Formula & Symmetry & System & Functional & Remark & Result & experiment \\
\hline
ordered In$_{0.4}$Ga$_{0.6}$As & Cm, No. 8 & - & LAK & - & computed max. energy gap near E$_{F}$ 0.887 eV; computed energy of the lowest unoccupied state relative to the highest occupied state 0.887 eV & In0.4Ga0.6As (alloy, F-43m): band gap = 0.9 eV (polycrystal, direct, n-type, extrapolated to 0 K, optical absorption) \\
In$_{3}$Al$_{3}$P$_{4}$As$_{2}$ & Cm, No. 8 & $\mathrm{Al_{In}}^{0}$ (next to 4 P), 36-atom simulation cell & PBE0@PBE & - & computed max. energy gap near E$_{F}$ 3.007 eV; computed energy of the lowest unoccupied state relative to the highest occupied state 3.007 eV & - \\
M'-YTaO4 & P2/c & - & PBEsol & - & computed max. energy gap near E$_{F}$ 3.971 eV; computed energy of the lowest unoccupied state relative to the highest occupied state 3.971 eV & band gap = 5.1 eV (powder, absorption edge and luminescence excitation) \\
HfSnS$_{2}$Se$_{2}$ & P3m1, No. 156 & $\mathrm{Ga_{Sn}}$, substitution level 1/4 & HSE06 & doubtful & computed max. energy gap near E$_{F}$ 0.912 eV; total magnetization of the cell 0.000 μ_B; highest spin magnetic moment among all atomic sites 0.000 μ_B & - \\